Cu₄Al₃GaGe₄ [I4mm, #107] / DFT (PBEsol) / calculated band gap E_g 0.0 eV
Na₂YBiTe₄ [P2/m, #10], (100) in-plane biaxial strain of -2% / evGW@r²SCAN / calculated band gap E_g 2.3 eV
InAl₂P₃ [I-4m2, #119], P = 6 GPa / mTASK / calculated band gap E_g 2.6 eV
ZrNb₂Si₂C₅ [R3m, #160] / hybrid DFT (HSE06) / calculated band gap E_g 0.0 eV
Ba₂Br₅ [Ibam, #72] / hybrid DFT (HSE06) / calculated band gap E_g 0.0 eV
C [Fd-3m], -1.5% uniaxial strain along [110] / DFT (PBEsol) / calculated band gap E_g 3.9 eV [experimental value: unstrained C (diamond, Fd-3m): band gap 5.33 eV (298 K)]
zinc-blende TiN / DFT (LDA) / calculated band gap E_g 0.0 eV [experimental value: TiN (phase not stated): band gap 0 eV (metallic, no gap)]
ZnTl₂Cl₂ [I4/mmm, #139], in the HgTl₂Cl₂ lattice / hybrid DFT (HSE06) / calculated band gap E_g 2.8 eV
ScGaAlN₃ [P3m1, #156], uniaxial strain ε = +1% along [1-100] / mBJ / calculated band gap E_g 2.3 eV
YAsO₃ [R3m, #160] / DD-RSH-CAM+SOC / calculated band gap E_g 7.1 eV
Be₂SSe [P-4m2, #115] / r²SCAN0 / calculated band gap E_g 4.4 eV
KGeBi [R3m, #160], in the KGeSb lattice / r²SCAN50 / calculated band gap E_g 2.2 eV
Cs₂AsF₅ [I4mm, #107] / DD-PBE0 / calculated band gap E_g 8.7 eV
ZrV2S2Se4 [C2/m] / hybrid DFT (HSE06) / calculated band gap E_g 0.0 eV
RhPtAl2 [Cmmm] / vdW-DF / calculated band gap E_g 0.0 eV
Co2Si [Fm-3m], -1% biaxial strain in the (001) plane / DFT (r2SCAN) / calculated band gap E_g 0.0 eV [experimental value: unstrained Co2Si (Pnma): band gap 0 eV (metallic, no gap)]
BeZn₂CdSe₄ [P-42m, #111] / HISS / calculated band gap E_g 2.9 eV
Zr₂NbN₃ [Immm, #71] / DFT (LDA) / calculated band gap E_g 0.0 eV
γ-TaNO, (100) in-plane biaxial strain of -1.2% / r²SCAN+SOC / calculated band gap E_g 2.7 eV [experimental value: unstrained TaNO (C2/m): optical gap 2.15 eV (roughly, at an unstated temperature)]
monoclinic ZrO₂ [P2₁/c, #14] / PBE0 / calculated band gap E_g 6.0 eV [experimental value: band gap 5.5 eV]
Nb₄C₂SeSTe₂ [Cm, #8] / HSE06+D3(BJ) / calculated band gap E_g 0.0 eV
Hf₅ZrRh₄Cu₂ [I4/mmm, #139] / DFT (PBEsol) / calculated band gap E_g 0.0 eV
BaAuSeF [P4/nmm, #129] / PBEsol+U / calculated band gap E_g 0.4 eV
MoN [P6₃/mmc, #194], (11-20) in-plane biaxial strain of +2.4% / hybrid DFT (HSE06) / calculated band gap E_g 0.0 eV [experimental value: unstrained MoN (phase not stated): band gap 0 eV (a metal, no gap)]